Mg₃Zr₂TiN₆ in C2/m / MACE-MPA-0 (machine-learned potential) / lowest q = 0 optical phonon frequency ν_opt (minus sign if imaginary): -101.3 cm-1
L12 PdCu3 in Pm-3m / optB88-vdW / lowest q = 0 optical phonon frequency ν_opt (minus sign if imaginary): 140.3 cm-1
La₃YIn₄S₁₂ in Pm / MS0 / ΔHf: -1.47 eV/atom
TlGaSSe in C2/m, uniaxial strain ∥ [100]: +3%, transverse dimensions constant / hybrid DFT (HSE06) / theoretical band-gap energy: 1.10 eV
RbLaIn2Br6 in R3 / DFT-PBEsol / εs: 10.9
MoRuIrO₆ in P3m1, biaxial ε∥ = +0.5%, (0001) plane / DFT (r2SCAN) / strain perpendicular to the (0001) plane: -0.381 %
magnesium silicon arsenide in Pna2₁ / hybrid DFT (HSE06) / theoretical band-gap energy: 2.09 eV [measured: MgSiAs2 (I-42d): optical gap 1.83 eV (at an unstated temperature)]
NaGeCl3 in R3c, +2.25% biaxial strain in the (0001) plane / hybrid DFT (HSE06) / theoretical band-gap energy: 4.95 eV
B4AlPSb4 in R3m / BLYP (remark: doubtful: it includes the strain energy of another functional's geometry) / ΔHf: 0.35 eV/atom
Mg₂HfZn₆ in P6/mmm / DFT (LDA) / theoretical band-gap energy: 0.00 eV
ZrNb₄ in R3̄m / BLYP / volume: 19.7 Å3/atom
YAu₂Zn₃ in P6/mmm / SOGGA / volume: 17.3 Å3/atom